Computed values

r2SCAN meta-GGA predicts that YNbSi [P4/nmm] has an E_f of -0.7 eV per atom.
r2SCAN meta-GGA predicts that Ca1 Cd1 O2 [Pnma] (spin-paired calculation) has a theoretical density of 5.71 g/cm3 and an E_coh per atom of 4.40 eV per atom.
HSE06 hybrid DFT predicts that Au1 Mo2 O8 Tm1 [Pmmn] has an E_f of -2.1 eV per atom.
r2SCAN+rVV10 gives Hf2 Sb1 Sc1 [Cmcm] a Wulff shape elongation of 1, an equilibrium crystal shape (ECS) flatness of 1.427, a proportion of the equilibrium particle surface occupied by the dominant facet type of 37 %, an area-weighted mean surface energy from the Wulff construction of 1.53 J/m2, a nanoparticle formation energy (size 5 nm) of -0.328 eV per atom and a sphericity of the equilibrium crystal shape of 0.91.
r2SCAN meta-GGA gives ordered SrPt2SiAs0.5P0.5 [I-4m2] a theoretical density of 9.86 g/cm3, an E_coh per atom of 5.09 eV per atom and a density of states at the Fermi level of 0.457 per eV per atom.
r2SCAN meta-GGA gives a neutral N vacancy defect in B1 La1 N1 Ni1 [P4/nmm] (N-rich) a ΔEf of 3.3 eV.
r2SCAN meta-GGA predicts that In7 O28 V8 W1 [C2] has a bulk modulus of 148 GPa.
r2SCAN+D4 gives As2 Ge1 Te4 [R-3m] a modulus of rigidity of 27 GPa and a Young modulus of 65 GPa.
r2SCAN meta-GGA gives a (102)-oriented surface of ordered Hg0.75Zn0.25Te [I-42m] a specific surface energy of 0.2 J/m2.
r2SCAN meta-GGA gives a (101)-oriented surface of Hf2 In1 [I4/mcm] a vacuum work function of 4.0 eV.
r2SCAN meta-GGA gives Al1 Mo1 O3 [P2_1/m] an E_f of -2.5 eV per atom.
HSE06 hybrid DFT predicts that clinoenstatite-type MgGeO3 has a calculated minimum direct band gap of 4.75 eV. Experiment gives MgGeO3 (Pbca) an optical gap of 5.68 eV (polycrystal, 295 K, diffuse reflectance).
r2SCAN meta-GGA gives Ga2 Ni3 Tm1 [P6/mmm] a volume per atom of 14 Å³ per atom.
HSE06 hybrid DFT predicts that rutile SnO2 [P42/mnm] has a calculated minimum direct band gap of 2.84 eV and a calculated fundamental gap including spin–orbit effects of 2.84 eV. When it is measured, the band gap is 3.62 eV (rutile, 298 K) and the band gap is 3.54 eV.
DD-RSH-CAM with spin-orbit coupling predicts that O9 P3 Y1 [Cc] has a calculated band gap of 10.7 eV.
r2SCAN+rVV10 predicts that Bi3 Sb1 Te2 [P-3m1] has a modulus of rigidity of 21 GPa and a Young modulus of 52 GPa.
r2SCAN meta-GGA gives defect chalcopyrite HgGa2S4 an E_f of -0.7 eV per atom.
r2SCAN meta-GGA predicts that Mn1 Sb3 [Im-3] has a maximum atomic magnetic moment μ_max of 2.63 Bohr magnetons and a saturation magnetization of 0.23 T.
r2SCAN meta-GGA predicts that Fe1 Ni1 O12 V4 [C2/m] has a magnetization M of 0.0 Bohr magnetons per atom.
r2SCAN meta-GGA predicts that Al7 Cu5 Gd1 [Imm2] has a theoretical density of 5.78 g/cm3, a ΔE vs. competing phases of -13 meV atom⁻¹, an E_coh per atom of 4.11 eV per atom and a density of states at the Fermi level of 0.23 per eV per atom.
the study of a defect (r2SCAN, against HSE06's band edges) predicts that a vanadium substitutional on Sn in ordered BeSn0.5Ge0.5As2 [I-4] has a defect formation enthalpy at mid-gap EF under the growth conditions most favourable to the defect of 0.99 eV and a defect formation energy E_f (most stable site, EF at mid-gap, growth conditions favoring the defect) of 0.99 eV.
r2SCAN meta-GGA predicts that Au4 Ga1 [P2_1/m] has a magnetization M of 0.0 Bohr magnetons per atom.
DFT (PBEsol) predicts that Pd3 Te2 [Cmcm] has a theoretical density of 9.95 g/cm3, a ΔE vs. competing phases of 39 meV atom⁻¹ and a density of states at the Fermi level of 0.55 per eV per atom. Measurements on it find a density of 9.87 g/cm³ (Rh3Te2 type, X-ray density, X-ray diffraction).
r2SCAN meta-GGA gives S1 Sc1 Se1 [P-1] a theoretical density of 4.02 g/cm3, a ΔE vs. competing phases of 67 meV atom⁻¹ and an E_coh per atom of 4.87 eV per atom.